Simulation summary

## SrCoHgGa2 (space group No. 123)
rSCAN results
remark: doubtful: it includes the strain energy of another functional's geometry
enthalpy of formation: -0.26 eV per atom

## AsS2 (space group No. 194)
MS0 results
remark: doubtful: it includes the strain energy of another functional's geometry
enthalpy of formation: 0.41 eV per atom

## Cs2CoF5 (space group No. 123)
r2SCAN+rVV10 results
enthalpy of formation: -2.69 eV per atom

## SnSi3C2Ge2 (space group P-4m2)
RPA@r2SCAN results
enthalpy of formation: 0.14 eV per atom

## Sc4S2SeTe3 (space group No. 44)
r2SCAN meta-GGA results
enthalpy of formation: -1.32 eV per atom

## Sr2PtO2F2 (space group I4/mmm)
r2SCAN meta-GGA results
enthalpy of formation: -2.82 eV per atom

## Co9AuSn2 (space group No. 164)
r2SCAN meta-GGA results
remark: doubtful: it includes the strain energy of another functional's geometry
enthalpy of formation: 0.17 eV per atom

## AsS (space group No. 15)
SCAN+rVV10 results
enthalpy of formation: -0.21 eV per atom
observed: formation enthalpy -33.6 kJ/mol, or -0.174 eV per atom (at 298 K, by fluorine bomb calorimetry)

## NaLiRu2Se6 (space group C2)
vdW-DF2 results
remark: doubtful: it includes the strain energy of another functional's geometry
enthalpy of formation: -0.36 eV per atom

## PbPdBN (space group No. 129)
DFT (PBEsol) results
enthalpy of formation: -0.09 eV per atom

## MnNi6Ga (space group P4/mmm)
DFT (PBEsol) results
enthalpy of formation: -0.21 eV per atom

## Ti5MoRh4 (space group P4/mmm)
PET-OMat-S (machine-learned potential) results
enthalpy of formation: -0.65 eV per atom

## Zr3Ni2Cu (space group Cmmm)
r2SCAN meta-GGA results
enthalpy of formation: -0.26 eV per atom

## Nb4CoPt3Ge4 (space group No. 6)
DFT (PBEsol) results
enthalpy of formation: -0.58 eV per atom

## Mg4Zn3O7 (space group No. 166)
MACE-MPA-0+D3(BJ) (machine-learned potential) results
enthalpy of formation: -2.33 eV per atom

## Cu3As (space group No. 223)
DFT (PBEsol) results
enthalpy of formation: 0.10 eV per atom
observed: Cu3As (phase not stated): formation enthalpy -11.7 kJ/mol (298 K)

## AlAu7 (space group P2/m)
SevenNet-0 (machine-learned potential) results
enthalpy of formation: -0.13 eV per atom

## Y2ScInN4 (space group No. 5)
LAK results
remark: doubtful: it includes the strain energy of another functional's geometry
enthalpy of formation: -1.41 eV per atom

## Y5P (space group No. 166)
DFT (PBEsol) results
enthalpy of formation: -0.48 eV per atom

## Pb2Sn2SeTe3 (space group No. 12)
SCAN results
remark: doubtful: it includes the strain energy of another functional's geometry
enthalpy of formation: -0.34 eV per atom

## B2PN (space group No. 6)
rev-vdW-DF2 results
enthalpy of formation: -0.28 eV per atom

## Fe2Co3In (space group C2/m)
DFT-LDA results
remark: doubtful: it includes the strain energy of another functional's geometry
enthalpy of formation: 0.17 eV per atom

## CaBi2NbO6 (space group No. 146)
SevenNet-0 (machine-learned potential) results
remark: doubtful: it relaxed to a cell whose proportions differ from the given one's by over 8%
enthalpy of formation: -2.01 eV per atom

## Cr6CoRh (space group No. 115)
optPBE-vdW results
remark: doubtful: it includes the strain energy of another functional's geometry
enthalpy of formation: 0.08 eV per atom

## Ta4WC4 (space group I4/m)
r2SCAN meta-GGA results
enthalpy of formation: -0.61 eV per atom

## YWO4 (space group No. 65)
DFT (PBEsol) results
enthalpy of formation: -2.69 eV per atom

## NbB3 (space group No. 166)
DFT (PBEsol) results
enthalpy of formation: -0.53 eV per atom

## MgLaNi2In2 (space group No. 164)
r2SCAN meta-GGA results
enthalpy of formation: -0.34 eV per atom

## Ti4IrAl5 (space group P4/mmm)
r2SCAN meta-GGA results
enthalpy of formation: -0.56 eV per atom

## Ag2MgSiSeTe3 (space group No. 8)
DFT (PBEsol) results
enthalpy of formation: -0.27 eV per atom

## C34H24Te2 (space group No. 15)
rVV10 results
enthalpy of formation: 0.00 eV per atom

## SrMoPO2 (space group No. 123)
HSE06 hybrid DFT results
remark: doubtful: it includes the strain energy of another functional's geometry
enthalpy of formation: -1.46 eV per atom